We ran GGA-PBEsol on BaN<sub>6</sub>(010) (P2<sub>1</sub>/m) (10.8 Å thick layer) and found that its calculated band gap is 3.80 eV.
We ran vdW-DF2 on the (100) surface of MnAuZn2 (I-4m2) (4.0 Å film) and found that its calculated band gap is 0.00 eV.
We ran GGA-PBEsol on BaYF5 (Immm) and found that its calculated band gap is 6.39 eV.
When PtSi<sub>2</sub>(110) (Pnnm) (12.3 Å thick layer) is calculated with GGA-PBEsol, the calculated band gap is 0.00 eV.
We ran LDA on ordered W<sub>0.2</sub>Mo<sub>0.8</sub>Se<sub>2</sub> (Cm) and found that its calculated band gap is 0.88 eV. In experiments on W0.2Mo0.8Se2 (alloy, P63/mmc), the smallest direct gap is 1.55 eV (single crystal, 300 K, A exciton transition energy, exciton binding not added, piezoreflectance).
We ran GGA-PBEsol on the (101) surface plane of tetragonal B2Co2Pr (I4/mmm) (9.9 Å thin film) and found that its calculated band gap is 0.00 eV.
We ran SG4 on BaCuTeO<sub>6</sub>(11-20) (P312) (7.7 Å thick layer) and found that its calculated band gap is 0.00 eV.
We ran HSE on Pd<sub>3</sub>Te<sub>2</sub>(010) (Ibam) (5.5 Å thick layer) and found that its calculated band gap is 0.00 eV.
When Li<sub>3</sub>BrI<sub>2</sub> (Imm2) is calculated with HSE12s, the calculated band gap is 5.29 eV.
We ran MS-PBEl on ordered Hf<sub>0.5</sub>Zr<sub>0.5</sub>Si (Pmc2<sub>1</sub>) and found that its calculated band gap is 0.00 eV.
When ZrPd<sub>2</sub>Cu(100) (Pmmn) (4.6 Å thick layer) is calculated with HISS+SOC, the calculated band gap is 0.00 eV.
When RuBi<sub>2</sub> (Pnnm) is calculated with HSE (remark: doubtful), the calculated band gap is 0.31 eV.
When the (110) surface of Mg5Zn (P4/mmm) (6.7 Å film) is calculated with LDA, the calculated band gap is 0.00 eV.
We ran LDA on Sc<sub>3</sub>NiCu<sub>2</sub>(010) (Cmmm) (6.7 Å thick layer) and found that its calculated band gap is 0.00 eV.
We ran HSE on Rb<sub>2</sub>ZrBrCl<sub>5</sub> (I4mm) and found that its calculated band gap is 4.56 eV.
When Zr<sub>2</sub>W<sub>2</sub>C<sub>3</sub> (R-3m) is calculated with HSE12s, the calculated band gap is 0.00 eV.
We ran r²SCAN on MgMnCu<sub>2</sub>S<sub>4</sub>(100) (I-42m) (13.3 Å thick layer) and found that its calculated band gap is 0.00 eV.
When the (11-20) surface of LaNiO3 (R-3c) (10.8 Å film) is calculated with HSE, the calculated band gap is 0.00 eV. Experimentally, bulk LaNiO3 (R-3c) has a band gap of 0 eV (a metal, no gap).
When Mo<sub>4</sub>GaGeC<sub>2</sub>(11-20) (P-6m2) (4.6 Å thick layer) is calculated with HISS, the calculated band gap is 0.00 eV.
We ran vdW-DF-cx on Hf<sub>2</sub>Ti<sub>4</sub>In<sub>3</sub>(100) (C2/m) (20.7 Å thick layer) and found that its calculated band gap is 0.00 eV.
We ran r²SCAN on the (100) surface plane of orthorhombic AgNbSe3 (Cmcm) (6.9 Å thin film) and found that its calculated band gap is 0.52 eV.
We ran r²SCAN+SOC on the (100) surface of TiTa2Nb2 (C2/m) (13.4 Å film) and found that its calculated band gap is 0.00 eV.
We ran r²SCAN on Sc<sub>2</sub>FeRu<sub>3</sub>C<sub>2</sub>P<sub>2</sub> (Cm) and found that its calculated band gap is 0.00 eV.
When Rh<sub>2</sub>Sn (Pnma) is calculated with vdW-DF3-opt2, the calculated band gap is 0.00 eV.